Computed values

According to GGA-PBE, Si4GeC3 in P-43m (-3% biaxial strain in the (110) plane) has a mass per unit volume of 3.707 g cm⁻³, an average nearest-neighbor distance ⟨dNN⟩ of 1.966 Å, a minimum distance from Ge to its nearest neighbors of 2.192 Å, a first-shell Ge bond distance (max.) of 2.208 Å and a (110) out-of-plane strain of 1.575 %.
In the lab, unstrained WO3 (P21/c) shows a volume of 13.22 Å³/atom (diffraction). At the GGA-PBE level, WO3 in P-421m (-1% biaxial strain in the (001) plane) shows a volume of 14.2 A^3/atom.
At the r²SCAN level, Na₆Mn₂FeO₆ in C2/c shows a net spin moment of 0.00 Bohr magnetons per atom.
At the GGA-PBE level, InAlN2 in P3m1 shows a volume of 13.3 A^3/atom.
At the GFN1-xTB (tight binding) level, Bi₃SbTe₆ in R3m shows a volume of 30.2 A^3/atom.
At the MACE-MPA-0 (machine-learned potential) level, GaAl in Pm3̄m shows a volume of 17.7 A^3/atom.
At the GGA-PBE level, LaYAl2O6 in I-42m (+3% biaxial strain in the (001) plane, other dimensions held) shows a strain energy of 21.69 meV atom⁻¹ and an average in-plane stress (σxx + σyy)/2 (tensile > 0) of 10.30 GPa.
According to GGA-PBEsol, a two-dimensional structure of AlSe (aluminium monoselenide) (uniaxial Δa/a0 = -0.75%, with a the shortest lattice vector) has an ionization energy of 5.17 eV.